Crystal & Space group & Case & measured & Method & Remark & Result \\
\hline
Ba2In2O5 & C2/m & (001) surface, 17.8 Å film & - & HISS & doubtful: it includes the strain energy of another functional's geometry & surface energy 1.12 J/m² \\
(100) ZrAl$_{2}$Si surface & I4/mmm, no. 139 & 7.7 Å slab & - & DFT-PBEsol & - & work function 4.39 eV \\
(110) Ag$_{2}$CdGeSe$_{2}$Te$_{2}$ surface & Fmm2, no. 42 & 9.2 Å slab & - & DFT-PBEsol & - & mean distance to the nearest neighbour 2.525 Å; distance between the film's outermost nuclei 9.511 Å; shortest distance between two atoms 2.355 Å \\
CaLaPTe & R3m & neutral La vacancy, 28-atom cell, from the pure elements & - & BEEF-vdW & - & defect formation energy 6.94 eV \\
In2TeSe & P63mc & - & - & WC & - & calculated smallest direct gap 0.244 eV \\
TiRhPtAu & I-4m2, no. 119 & - & - & PET-MAD-S 1.6 (machine-learned potential) & - & energy of formation -0.65 eV per atom \\
(001) rocksalt strontium polonide surface & - & 10.1 Å slab & - & HISS+SOC & - & calculated band gap 1.94 eV \\
Gd$_{7}$RuI$_{12}$ & R-3, no. 148 & - & - & DFT-PBEsol & doubtful & largest spin moment on one atom 6.984 μB \\
AgIn$_{2}$SbTe$_{2}$ & I-4m2, no. 119 & - & - & DFT-r2SCAN & - & shear modulus (Hill average) 16.18 GPa; Young's modulus (Hill average) 43.03 GPa; elastic constant C11 69.11 GPa; elastic constant C12 22.59 GPa; elastic constant C13 34.94 GPa; elastic constant C33 55.44 GPa \\
Zr3Ta2C5 & - & (100) film, about 14 Å thick ({211} on the underlying cubic axes), with Al for the outermost Ta & - & DFT-r2SCAN & - & calculated band gap 0.00 eV \\
(110) Ti$_{5}$Ni$_{3}$ surface & P4/mmm, no. 123 & 10.5 Å slab & - & r2SCAN+rVV10 & - & density of states within about 0.2 eV of the Fermi level 1.067 states/eV per atom \\
(110) PtCuAl surface & F-43m, no. 216 & 8.2 Å slab & - & DFT-HSE06 & doubtful: it includes the strain energy of another functional's geometry & surface energy 1.13 J/m² \\
Mn$_{2}$Fe$_{3}$Pd & C2/m, no. 12 & - & - & MACE-MPA-0 (machine-learned potential) & without LO-TO splitting & top optical phonon 209 cm⁻¹ \\
SrHgPb & P6$_{3}$mc, no. 186 & - & - & DFT-r2SCAN & - & energy of formation -0.60 eV per atom \\
MAX-phase Ti$_{2}$GaC & - & Mn-on-Ga substitution, 1-in-8 replacement & - & r2SCAN+rVV10 & - & substitution energy 1.60 eV \\
molybdenite (moly disulfide) & P6$_{3}$/mmc, no. 194 & Co-on-Mo substitution, 1-in-8 replacement & - & HSE12s & doubtful: the moment doesn't fit the electron count, so bands are partly filled on this k-mesh & net spin moment of the cell 1.499 μB; largest spin moment on one atom 2.286 μB \\
molybdic anhydride-II & - & Ga-on-Mo substitution, 1-in-8 replacement & - & DFT-r2SCAN & doubtful: it includes the strain energy of another functional's geometry & substitution energy 4.62 eV \\
Ru$_{4}$FeGa$_{5}$ & P4/mmm, no. 123 & - & - & MACE-MPA-0 (machine-learned potential) & - & energy of formation -0.25 eV per atom \\
Zn$_{4}$Se$_{2}$STe & I-42m, no. 121 & - & - & DFT-r2SCAN & - & volume 23.0 Å³ per atom \\
K$_{2}$Ni$_{4}$Te$_{3}$Se & Amm2, no. 38 & - & - & DFT-r2SCAN & - & density of states within about 0.4 eV of the Fermi level 0.851 states/eV per atom \\
Ta$_{3}$W & - & (110) film, approx. thickness 9 Å, V instead of the outermost W & - & DFT-r2SCAN & - & density of states within about 0.2 eV of the Fermi level 1.150 states/eV per atom \\
hafnium trisulphide & P2$_{1}$/m, no. 11 & - & a = 5.114, b = 3.608, c = 8.974 Å (monoclinic ZrSe3-type, powder XRD, on the paper's own axes) & r2SCAN+D3(BJ) & - & lattice constant a 5.098 Å; lattice constant b 3.594 Å; lattice constant c 8.976 Å \\
C15 Laves phase TaV$_{2}$ & - & Pt-on-vanadium substitution, 1-in-16 replacement & - & r2SCAN+rVV10 & - & density of states within about 0.4 eV of the Fermi level 0.663 states/eV per atom \\
MoSSe & Pnnm & sheet, 3 layers & MoSSe (P3m1): optical gap = 1.68 eV (film, 1 layer, photoluminescence) & r2SCAN+rVV10 & - & calculated band gap 1.25 eV \\